1. Nb3W3C5 (Cm), -1.6% biaxial strain in the (001) plane: PBE volume per atom 11.5 Å³ per atom
2. trigonal Ga2In2SSe3 (P3m1), (0001) in-plane biaxial strain of +4.5%: PET-OMat-S+D3(BJ) (machine-learned potential) wavenumber of the lowest-lying optical phonon at the Brillouin zone centre (negative if imaginary) 19.88 cm⁻¹
3. Sn5Ge3Si2 (Cm), +0.5% biaxial strain in the (001) plane: PBE a-axis lattice constant 14.46 Å, lattice constant b 4.380 Å, c 10.63 Å, volumetric mass density 4.924 g/cc, ⟨d_NN⟩ 2.600 Å, minimum first-shell distance around Sn 2.637 Å
4. monoclinic silver tellurite (C2/m): PBE volume per atom 20.4 Å³ per atom [experiment: Ag2TeO3 (P21/c): volume 15.13 Å³/atom (diffraction)]
5. brookite titanium dioxide (Pbca), (010) in-plane biaxial strain of -0.8%: GFN1-xTB (tight binding) harmonic mean of the directional hole effective masses 2.824 m₀, E_strained − E_unstrained 0.998 meV/atom, mean in-plane normal stress in the tension-positive convention -2.061 GPa [experiment: unstrained TiO2 (anatase, I41/amd): hole mass 0.8 m_e]
6. fluorite-type Ga2Pt, lattice parameters set to PtAl2 values: PBE elastic modulus C44 19.23 GPa
7. trigonal C2MoSi (P3m1), -1.5% [0001] uniaxial strain: r²SCAN a-axis lattice constant 3.123 Å, c 5.460 Å, volumetric mass density 5.332 g/cc, ⟨d_NN⟩ 1.924 Å, minimum first-shell distance around Mo 2.016 Å, longest center-to-vertex distance in the Mo coordination polyhedron 2.098 Å
8. cubic InPd (Pm-3m), under 10 GPa: PBEsol DOS within ~0.2 eV of E_F 0.313 states/eV per atom, ⟨v_F⟩ 11.28 10⁵ m/s, melting temperature 1827 K [experiment: InPd (CsCl type, Pm-3m) at ambient pressure: melting point 1285 °C]
9. orthorhombic strontium hydride: PBE a-axis lattice constant 6.365 Å, lattice constant b 3.859 Å, c 7.304 Å, volumetric mass density 3.319 g/cc, ⟨d_NN⟩ 2.477 Å, minimum first-shell distance around H 2.424 Å [experiment: a = 6.382, b = 3.874, c = 7.322 Å (powder X-ray diffraction, on the paper's own axes), density 3.27 g/cm³ (distorted PbCl2 type)]
10. KSb2NbO6 (P4mm): PBE+D3(BJ) effective mass of electrons 0.56 m₀
11. orthorhombic ordered Sn0.5Ge0.5O2 (Cmmm): PBE calculated minimum direct band gap 0.634 eV
12. PbSiC2 (R3m): PBEsol ΔH_f 0.81 eV per atom
13. BiScO3 (R3m), on the lattice of BiRuO3: PBE ⟨d_NN⟩ 2.028 Å, average distance from the Sc site to its 6 nearest neighbors 2.062 Å
14. monoclinic ordered Ga0.75Al0.25N (Cm): PBE effective mass of electrons 0.20 m₀
15. hexagonal ordered InSe0.5S0.5 (P-6m2), -1.5% [11-20] uniaxial strain: HSE06 calculated E_gap 1.23 eV
16. monoclinic GeS6SiZr (P2): SevenNet-l3i5 (machine-learned potential) ΔH_f -0.55 eV per atom
17. tetragonal Al2CuNi2Pt (P-4m2), under 5 GPa: LDA DOS within ~0.2 eV of E_F 0.590 states/eV per atom
18. hexagonal GePd6Si2 (P-62m), (0001) in-plane biaxial strain of +1%: PBEsol DOS within ~0.2 eV of E_F 0.204 states/eV per atom, mean in-plane normal stress in the tension-positive convention 1.208 GPa
19. triclinic O5S5Ta4 (P-1): PBEsol volume per atom 23.3 Å³ per atom
20. Sc2InAl3Cd3O12 (Cm), on the lattice of Sc2InAl3Mg3O12: LDA (remark: doubtful) harmonic mean of the directional hole effective masses 2.672 m₀
21. monoclinic Al2InN5Sc2 (C2/m): PET-OMat-S (machine-learned potential) (remark: without LO-TO splitting) highest Γ-point phonon frequency 654 cm⁻¹
22. ordered GeS0.5Se1.5, two-dimensional (2D) nanosheet: LDA ⟨d_NN⟩ 2.466 Å, geometric thickness (center to center of the outermost atoms) 3.037 Å, a-axis lattice constant 3.480 Å, lattice constant b 6.069 Å, average distance from the Ge site to its 6 nearest neighbors 2.498 Å
23. Al3SbAs2 (P3m1), +4.5% shear strain between [11-20] and [1-100]: PET-OMat-S (machine-learned potential) E_strained − E_unstrained 6.082 meV/atom, σ_shear 1.678 GPa
24. tetragonal ordered Hf0.5Zr0.5O2 (P-4m2): r²SCAN (remark: doubtful: it includes the strain energy of another functional's geometry) ΔH_f -3.83 eV per atom
25. tetragonal GdLaO6V2 (P4/mmm): PBE (remark: not the ground state) a-axis lattice constant 3.875 Å, c 7.731 Å, volumetric mass density 7.069 g/cc, ⟨d_NN⟩ 2.090 Å
26. tetragonal FeGa2Pt (P4/mmm): PBEsol (remark: doubtful) DOS within ~0.2 eV of E_F 0.314 states/eV per atom
27. monoclinic GeN8PbSi3Sn (Pm), (001) in-plane biaxial strain of +2%: PBE volume per atom 13.2 Å³ per atom
28. orthorhombic hafnium germanate (Cmmm): PBE transverse sound velocity v_t of the polycrystalline aggregate 3.772 km s⁻¹, elastic-constant Debye temperature T_D 557.6 K
29. monoclinic Cu4In3O8Sc (C2/m): PBE volume per atom 13.9 Å³ per atom
30. KCuTiN2 (P-4m2): PET-OMAD-S (machine-learned potential) (remark: without LO-TO splitting) highest Γ-point phonon frequency 542 cm⁻¹
31. TiCrC2 (R-3m), +1% biaxial strain in the (0001) plane: PET-OMat-S (machine-learned potential) volume per atom 9.4 Å³ per atom
32. trigonal HfN3TaTi (P-3m1), (0001) in-plane biaxial strain of -0.75%: LDA relative change in the (0001) interplanar spacing 0.689 %